formula & space group & functional & result & expt. \\
\hline
CuAuSb$_{4}$ & P2$_{1}$/c & DFT-r2SCAN & interband ε2 (3 eV) 16; interband ε2 (5 eV) 5.2 & - \\
Sc$_{5}$Sn$_{3}$P & P6$_{3}$/mcm & DFT-r2SCAN & nearest neighbours (Sc–P) 2.58 Å; nearest neighbours (Sc–Sn) 2.99 Å & - \\
K$_{3}$Li$_{2}$HgF$_{9}$ & P$\bar{3}$m1 & DFT-r2SCAN & hole mass (in the ab plane) 3.8 m_e & - \\
CaFeSi$_{2}$O$_{6}$ & P$\bar{1}$ & r²SCAN+U & magnetisation 0.39 T & - \\
barium divanadate & P$\bar{1}$ & DFT-r2SCAN & bulk modulus 47 GPa & - \\
Cd$_{4}$CrPaO$_{8}$ & R3m & r²SCAN+U & volume 14.0 Å³/atom & - \\
SrCuAg & P$\bar{6}$m2 & DFT-r2SCAN & interband ε2 (0.5 eV) 38; interband ε2 (0.75 eV) 19; interband ε2 (1 eV) 7.8; interband ε2 (1.25 eV) 12; interband ε2 (1.5 eV) 16; interband ε2 (2 eV) 12 & - \\
Pd$_{3}$B & P6$_{3}$22 & DFT-r2SCAN & interband ε2 (0.5 eV) 54; interband ε2 (0.75 eV) 36; interband ε2 (1 eV) 27; interband ε2 (1.25 eV) 29; interband ε2 (1.5 eV) 22; interband ε2 (2 eV) 16 & - \\
La$_{2}$Nb$_{2}$O$_{5}$Se$_{2}$ & I4/mmm & DFT-r2SCAN & magnetisation 0.083 T; spin polarisation at Fermi level 54 % & - \\
Ag$_{5}$Zn$_{2}$Al$_{4}$ & C2/m & DFT-r2SCAN & reflectance (450 nm) 72 %; reflectance (550 nm) 71 %; reflectance (633 nm) 68 %; reflectance (650 nm) 67 % & - \\
chondrodite Mg$_{5}$Si$_{2}$O$_{8}$F$_{2}$ & - & DFT-r2SCAN & electron mass (along b) 0.44 m_e; electron mass (at 22° from the normal to the bc plane) 0.44 m_e; electron mass (at 22° from c) 0.46 m_e & - \\
Na$_{2}$CaSnTe$_{4}$ & P2/m & r²SCAN+rVV10 & formation energy -0.93 eV/atom & - \\
RbAuBr$_{3}$ & C2/m & r²SCAN+rVV10 & mean Bader charge (Rb) 0.87 e; mean Bader charge (Au) 0.38 e; mean Bader charge (Br) -0.42 e & - \\
Gd$_{3}$YAl$_{4}$O$_{12}$ & Pm & DFT-r2SCAN & electrons per atom (filled shells, Gd 5d) 1.2; band centre from the valence band top (filled shells, Gd 5d) -2.58 eV; electrons per atom (filled shells, Gd 4f) 7.1; band centre from the valence band top (filled shells, Gd 4f) -2.17 eV; electrons per atom (filled shells, Y 4d) 1.2; band centre from the valence band top (filled shells, Y 4d) -2.54 eV & - \\
RbCdPdF$_{6}$ & Imma & DFT-r2SCAN & electrons per atom (filled shells, F 2p) 5.7; band centre from the valence band top (filled shells, F 2p) -3.74 eV & - \\
W2MoSe6 & P3m1 & r²SCAN+rVV10 & mean Bader charge (W) 1.17 e; mean Bader charge (Mo) 1.06 e; mean Bader charge (Se) -0.57 e & - \\
La$_{5}$AsSe$_{4}$ & I4/mmm & r²SCAN+rVV10 & states at the Fermi level 0.53 per eV per atom & - \\
YMnF7 & P21/c & r²SCAN+U & energy above hull 0.0 meV/atom; density 3.92 g/cm³ & - \\
Nd$_{2}$Zn$_{6}$Ge$_{3}$ & P$\bar{6}$2m & DFT-r2SCAN & volume 18.5 Å³/atom & volume = 18.75 Å³/atom (diffraction) \\
Mn$_{2}$FeF$_{6}$ & P4$_{2}$/mnm & r²SCAN+U & bulk modulus 99 GPa & - \\
NaLiUBr$_{6}$ & P$\bar{3}$1c & r²SCAN+U & mean Bader basin volume (Na) 10.2 Å³; mean Bader basin volume (Li) 4.0 Å³; mean Bader basin volume (U) 20.2 Å³; mean Bader basin volume (Br) 40.9 Å³ & - \\
Au$_{5}$Ga & P2$_{1}$/m & DFT-r2SCAN & interband ε2 (3 eV) 7.5; interband ε2 (5 eV) 5.4 & - \\
Ba2AgWO6 & C2/m & DFT-r2SCAN & electron density of states mass 5.2 m_e; effective density of conduction states at 300 K 3e+20 per cm³; distance to the next conduction band of its spin 2.49 eV; hole mass 1.4 m_e; hole density of states mass 4.9 m_e; effective density of valence states at 300 K 2.7e+20 per cm³ & - \\
Ca$_{2}$CuNiN$_{2}$ & Pmmm & DFT-r2SCAN & electrons per atom (filled shells, Cu 3d) 9.5; band centre from the Fermi level (filled shells, Cu 3d) -3.20 eV; electrons per atom (filled shells, Ni 3d) 8.7; band centre from the Fermi level (filled shells, Ni 3d) -2.16 eV; electrons per atom (filled shells, N 2p) 4.7; band centre from the Fermi level (filled shells, N 2p) -3.69 eV & - \\